First-principles data

Task: estimate the B1WC result for ZnRb4Sb2 in R-3m.
Answer: calculated band gap Eg 1.6 eV

Task: estimate the MACE-MPA-0 (machine-learned potential) result for InSi2 in R-3m.
Answer: lowest zone-center optical phonon frequency (negative if imaginary) 34.57 cm^-1

Q: What does vdW-DF3-opt2 give for PtCuCo2W2Ti2 in Fmmm?
A: The density of states within about 0.4 eV of the Fermi energy is 0.935 states/eV per atom and the enthalpy of mixing ΔH_mix from the Pmmm end members TiWCoPt and TiWCoCu is 12.60 meV/atom.

Q: What does rigid-ion Morse (force field) give for Zn2SiO4 phase III (+1% biaxial strain in the (010) plane)?
A: The strain energy is 0.878 meV/atom and the mean in-plane stress (negative in compression) is 1.179 GPa.

Task: estimate the DFT-PBEsol result for TiAl2CaO6 in R-3.
Answer: Voigt–Reuss–Hill shear modulus 70.74 GPa, isotropic Young's modulus in the Voigt–Reuss–Hill (VRH) scheme 179.2 GPa, c11 328.2 GPa, c12 95.75 GPa and c13 45.21 GPa

Task: estimate the rVV10 result for Zr2SnPtSe8 in P3m1 (+3% biaxial strain in the (0001) plane).
Answer: lowest zone-center optical phonon frequency (negative if imaginary) 16.66 cm^-1

Q: What does DFT-r2SCAN give for CuSrCl4 in I4/mcm (remark: not the ground state)?
A: The calculated band gap Eg is 0.8 eV.

Q: What does DFT-PBEsol give for Cu2Pt2AsPS4 in Cm (at 4 GPa)?
A: The density of states within about 0.2 eV of the Fermi energy is 0.065 states/eV per atom.

Q: What does DFT-r2SCAN give for PbMn3 in Fm-3m (on the lattice of Mn3Ge) (remark: without LO-TO splitting)?
A: The ω_max(Γ) is 306 cm^-1.

Q: What does RPA@r2SCAN give for half-Heusler RhHfAs?
A: The heat of formation is -1.0 eV/atom.

Task: estimate the SevenNet-0 (machine-learned potential) result for ZnGeO3 ilmenite.
Answer: volume 10 A^3/atom

Q: What does DFT-r2SCAN give for Ir2Fe in P-3m1?
A: The magnetic moment per atom is 1.0 Bohr magnetons per atom.

When unstrained AlCuO2 (R-3m) is measured, a = 2.858, c = 16.929 Å (powder X-ray diffraction). When unstrained AlCuO2 (delafossite, R-3m) is measured, the density is 5.06 g/cm³.
Task: estimate the DFT-r2SCAN result for 3R-AlCuO2 (+1% uniaxial strain along [0001]).
Answer: a-axis lattice constant 2.837 Å, c-axis lattice parameter 17.14 Å, D_calc 5.108 g cm⁻³, average nearest-neighbor distance 1.889 Å, d_min(Cu–first shell) 1.884 Å and maximum first-shell bond length around copper 1.884 Å

Task: estimate the DFT-HSE06 result for AlGa2InP4 in I-42m (remark: without LO-TO splitting).
Answer: ω_max(Γ) 451 cm^-1

Q: What does SOGGA11 give for ZnSc2O4 in R3m (at 8 GPa)?
A: The volume is 12 A^3/atom.

Q: What does PET-OMat-S (machine-learned potential) give for Rb2TeBr4I2 in I4/m?
A: The c44 is 3.71 GPa, the ν_VRH is 0.279, the speed of sound (longitudinal, polycrystalline) is 1.706 km s⁻¹, the shear sound speed (polycrystalline) is 0.945 km s⁻¹ and the ΘD (elastic) is 90.13 K.